Computed values

formula & space group & method & average volume per atom [A^3/atom] & observed \\
\hline
monoclinic mercurous nitrate & P2₁ & HSE06+D3 & 15.6 & volume = 15.12 Å³/atom (diffraction) \\
Ba2CuO3 & Immm & r2SCAN+rVV10 & 16.8 & - \\
hexagonal AsSc₄Te₃ & P6₃/mmc & r2SCAN+rVV10 & 23.9 & - \\
trigonal Bi₄PbTe₇ & P3̄m1 & optB86b-vdW & 34.6 & - \\
monoclinic Ag₂Zn₃ & C2/m & r2SCAN+rVV10 & 15.0 & - \\
tetragonal Ge₂Mn & I4/mcm & r2SCAN & 15.2 & - \\
cubic PdSi₆₄ & P4̄3m & r2SCAN & 20.0 & - \\
hexagonal BaO₄Sn₃ & P6̄2c & HSE06 & 19.5 & - \\
orthorhombic HfSnTe₄ & Cmc2₁ & HSE06+D3 & 29.0 & - \\
Hg2Ge2AsP3 & C2 & r2SCAN & 23.1 & - \\
orthorhombic AsNbNi & Pnma & r2SCAN & 14.1 & - \\
tetragonal AlBCu₂S₄ & I4̄ & r2SCAN & 16.1 & - \\
rhombohedral N₈Sc₅Ti₃ & R3̄m & r2SCAN & 10.5 & - \\
Y4TeS2 & R-3m & r2SCAN+rVV10 & 25.2 & - \\
monoclinic CrScSe₄V & Cm & r2SCAN & 21.0 & - \\
HgCrO4 & Cmcm & r2SCAN+rVV10 & 14.6 & - \\
RbO3 & P21/c & r2SCAN+U & 17.7 & - \\
monoclinic AlCdCuTe₃ & Cc & r2SCAN & 29.8 & - \\
trigonal Ba₂Ga₃Sn & P3m1 & r2SCAN & 30.5 & - \\
rhombohedral Fe₃GaN & R3̄m & r2SCAN & 11.1 & - \\
orthorhombic AuTi₃ & Cmcm & r2SCAN & 16.9 & AuTi3 (Pm-3m): volume = 17.83 Å³/atom (diffraction) \\
monoclinic AsBi₂Th₃ & C2/m & r2SCAN+rVV10 & 31.4 & - \\
Hf3C2O & C2/m & r2SCAN+rVV10 & 12.2 & - \\
hexagonal AlCOY & P6₃mc & HSE06 & 13.3 & - \\